Simulation summary

We ran HSE06 on ordered Mg0.5Zn0.5O (space group R3m, #160) and found that its calculated lowest direct bandgap is 3.269 eV. In the lab, Mg0.5Zn0.5O (alloy, P63mc) shows a band gap of 4.5 eV (film).
We ran PBE on ScGaO3 (space group R32, #155) (at the lattice parameters of ScAlO3) (remark: without LO-TO splitting) and found that its top zone-centre optical mode is 688 cm⁻¹.
When Heusler VFe2Al is calculated with LDA, the wavenumber of the lowest-lying optical phonon at the Brillouin zone centre (negative if imaginary) is 244.4 cm⁻¹.
We ran rev-vdW-DF2 on ordered FeS0.5Se0.5 (space group P4/nmm, #129) ((001) biaxial strain, ε = -1.5%) (remark: doubtful) and found that its unit cell dimension a is 3.546 angstrom, its c is 10.63 angstrom, its ρ_calc is 5.532 g/cm3, its mean nearest-neighbour distance is 2.230 angstrom, its shortest bond length from S to its first coordination sphere is 2.163 angstrom and its longest S bond length in the first coordination shell is 2.163 angstrom.
We ran PBE on Sr2TiSnO6 (space group P4/mbm, #127) (at the lattice parameters of Sr2HfSnO6) and found that its mean nearest-neighbour distance is 2.173 angstrom and its average nearest-neighbor distance at the 6-coordinate Ti site is 2.026 angstrom.
When Sc2O2Se (space group I4/mmm, #139) is calculated with PBEsol, the electron effective mass is 2.92 m₀.
When Cu2CdTiTe4 (space group I-42m, #121) (ε_[110] = +0.5%, uniaxial) is calculated with PBEsol, the volume is 28.8 Å3/atom.
When Cd5MgS2Se4 (space group P3m1, #156) is calculated with PET-OMat-S (machine-learned potential), the volume is 28.1 Å3/atom.
We ran PBE on calcium fluoride (CaF2) (space group Fm-3m, #225) ((001) biaxial strain, ε = +1%) and found that its wavenumber of the lowest-lying optical phonon at the Brillouin zone centre (negative if imaginary) is 223.6 cm⁻¹, its mean electronic dielectric constant ε_∞ is 2.245, its n_avg (long-wavelength limit, mean over directions) is 1.498 and its n_e − n_o is -0.007. When CaF2 (Fm-3m) is measured, the size of the birefringence is 0.0025 (evaporated film, from columnar microstructure, optic axis normal to film). When unstrained CaF2 (fluorite, Fm-3m) is measured, the electronic permittivity is 2.05 (300 K, FT-IR reflectivity and transmittance with Lorentz fit) and the refractive index is 1.41 (infrared window).
We ran rVV10+U on MgCd2Zn2S5 (space group R3m, #160) (under an applied pressure of 6 GPa) and found that its orientationally averaged effective hole mass (harmonic average) is 0.489 m₀.
When K2MgHfO4 (space group C2/m, #12) (ε_[001] = +2%, uniaxial) is calculated with PBE, the calculated lowest direct bandgap is 3.874 eV.
We ran PBE on MgCo22C6 (space group Fm-3m, #225) and found that its volume is 9.5 Å3/atom.
When ordered Hf0.5Zr0.5S2 (space group P-3m1, #164) (ε_[1-100] = -2.4%, uniaxial) is calculated with LDA (VWN), the electron effective mass is 0.46 m₀.
We ran PBE+D3(BJ) on VMoS2Se2 (space group P-6m2, #187) (under an applied pressure of 3 GPa) and found that its volume is 17.3 Å3/atom.
When hcp zinc (under an applied pressure of 8 GPa) is calculated with SCAN, the electronic density of states near the Fermi level (within about 0.2 eV) is 0.158 states/eV per atom and the mean carrier speed at the Fermi energy is 15.26 10⁵ m/s.
When Fe2PtNi2 (space group R-3m) is calculated with PBE, the magnetization M is 1.39 μB/atom.